{"compound": "tetragonal WSi2", "system": "(100) plane strained biaxially by -2.25%", "method": "DFT-PBE", "volume [Å³ per atom]": 13.3, "experiment": "unstrained WSi2 (I4/mmm): volume = 13.48 Å³/atom (diffraction)"}
{"compound": "vacancy-ordered double perovskite Cs2SnCl6", "method": "PET-OMat-S (machine-learned potential)", "volume [Å³ per atom]": 34.6, "experiment": "volume = 30.97 Å³/atom (diffraction)"}